Calculated properties

According to r2SCAN+SOC, tetragonal WSiAs (P4/nmm, no. 129) has a DOS near EF (about ±0.2 eV) of 0.486 states/eV per atom. At the LDA level, diamond-cubic Ge (Fd-3m) (at 1 GPa) shows a volume of 22.5 A^3/atom. As measured, Ge (Fd-3m) at ambient pressure has a volume of 22.63 Å³/atom (diffraction). According to GGA-PBEsol, alpha-Ta2C (P-3m1, no. 164) (uniaxial strain ∥ [0001]: +3%, transverse dimensions constant) has an ab-plane electron-phonon resistivity at 300 K of 17.56 micro-ohm cm, a ρc (phonon-limited, 300 K) of 15.22 micro-ohm cm, a λe-ph of 0.184 and a conduction-electron mean free path at 300 K of 16.43 nm. In experiments on unstrained Ta2C (P-3m1), the resistivity is 49 μΩ cm (293 K). At the GLLB-SC level, rhombohedral TiSiC2 (R3m, no. 160) (remark: doubtful) shows an electron band mass of 0.86 m0.